With r2SCAN meta-GGA, we obtain for CInNi (Pm) a volume of 14.8 Å³/atom. With r2SCAN+U, we obtain for a (10-11) slab of Cl8Na2Ni3 (R-3m) a surface energy per unit area of 0.28 J m-2. With r2SCAN meta-GGA, we obtain for Ca2CuIn (Pnma) a magnetization M of 0.00 μB per atom. Calculations on a (111) slab of I3Li6N (Fm-3m) with r2SCAN meta-GGA yield a surface energy per unit area of 0.13 J m-2. With r2SCAN+rVV10, we obtain for AuSe3W (P2_1/m) a heat of formation of -0.35 eV atom⁻¹. With r2SCAN+U, we obtain for FeMn2NaO4 (Pmn2_1) a largest atomic magnetic moment of 3.99 Bohr magnetons, a J_s of 0.55 T and an energy of the lowest non-ferromagnetic order relative to the ferromagnetic state of -197 meV per magnetic atom. With r2SCAN meta-GGA, we obtain for the (001) surface of Mg3MoN4 (Fmm2) (remark: may be polar) a surface energy per unit area of 1.64 J m-2. Calculations on Ba6Ni3O10 (Immm) with r2SCAN meta-GGA (remark: the magnetic order is undecided) yield a magnetization M of 0.13 μB per atom. With r2SCAN+rVV10, we obtain for PS4Sb (P-1) a volume of 24.0 Å³/atom. Calculations on As2Ba3O8 (R-3m) with r2SCAN meta-GGA yield a calculated minimum vertical gap between the valence and conduction bands of 5.39 eV. Calculations on F7GeIn (Pnma) (spin-unpolarized) with r2SCAN+U+rVV10 yield a heat of formation of -2.70 eV atom⁻¹. Calculations on BaCr2Te4 (P2_1/m) with r2SCAN meta-GGA yield a calculated minimum vertical gap between the valence and conduction bands of 0.53 eV. With r2SCAN meta-GGA, we obtain for GeRuO3 (Cmc21) a magnetization M of 0.09 μB per atom. Calculations on CoLi2O12P4 (P-1) with HSE06 hybrid DFT yield a largest atomic magnetic moment of 2.66 Bohr magnetons, a J_s of 0.00 T and an energy of the lowest non-ferromagnetic order relative to the ferromagnetic state of -1 meV per magnetic atom. Calculations on SrMg3In (I4/mmm) with r2SCAN meta-GGA yield a heat of formation of -0.26 eV atom⁻¹. With r2SCAN+rVV10, we obtain for Mg3P4Y2 (P-6m2) a density of 3.30 g/cm^3, an energy above the convex hull of competing phases of 166 meV per atom and an E_coh of 4.27 eV atom⁻¹. Calculations on C25F10K2NNiP (P1) with r2SCAN+rVV10 yield a heat of formation of -0.92 eV atom⁻¹. Calculations on CuMn3Po4 (Pccm) with r2SCAN meta-GGA yield a volume of 30.6 Å³/atom. Calculations on MoNSn (P-3) with r2SCAN+rVV10 yield a heat of formation of -0.25 eV atom⁻¹. Calculations on Ga2O7Si2 (C2/m) with r2SCAN meta-GGA yield a volume of 10.4 Å³/atom. With r2SCAN+DMFT at 600 K with a fixed double counting, we obtain for Zr4MnRh3 (Im-3m) (double counting: fixed, bands: r2scan, kelvin: 600) a smaller of the magnetic-ion shares of the valence and conduction band edge states in DMFT, taken as 0 when no gap exists or a wide band sets it of 0.00 %. With r2SCAN+rVV10, we obtain for Fe2Nb (P6_3/mmc) a heat of formation of -0.03 eV atom⁻¹. In the lab, Fe2Nb (C14, P63/mmc) shows a formation enthalpy of -61.4 kJ/mol, or -0.212 eV/atom. With r2SCAN meta-GGA, we obtain for In4Si (P-43m) a heat of formation of 0.25 eV atom⁻¹. With r2SCAN+rVV10, we obtain for CdCeH7Sc (P4/nmm) a density of 4.70 g/cm^3, an energy above the convex hull of competing phases of 197 meV per atom, an E_coh of 2.94 eV atom⁻¹ and a N(E_F) of 0.11 per eV per atom. With r2SCAN meta-GGA, we obtain for Sn5SrZn (Cc) a density of 5.53 g/cm^3 and an E_coh of 3.02 eV atom⁻¹. With r2SCAN+U, we obtain for Cu4VO4 (Immm) a volume of 11.7 Å³/atom. With DFT (PBEsol), we obtain for Fe6BeGa (P4/mmm) a magnetization M of 1.47 μB per atom. Calculations on MnNd2NiO6 (C2/m) with r2SCAN+U yield a heat of formation of -2.79 eV atom⁻¹. With r2SCAN meta-GGA, we obtain for AlO4P (P222_1) a r2SCAN-calculated ε_inf of 2.28. In experiments on AlO4P (P3221), the electronic permittivity is 2.32 (in the basal plane, optical value quoted from Weber's handbook). With r2SCAN meta-GGA, we obtain for Ga3Mg4Mn3 (Cmmm) a density of 4.44 g/cm^3, an energy above the convex hull of competing phases of 21 meV per atom, an E_coh of 2.65 eV atom⁻¹ and a N(E_F) of 0.47 per eV per atom. Calculations on Al2O3 (Cc) with r2SCAN meta-GGA yield a calculated band gap of 4.73 eV. In experiments on Al2O3 (phase not stated), the band gap is 8.8 eV (direct). Calculations on La2MnNiO6 (P-1) with r2SCAN+U yield a volume of 12.2 Å³/atom.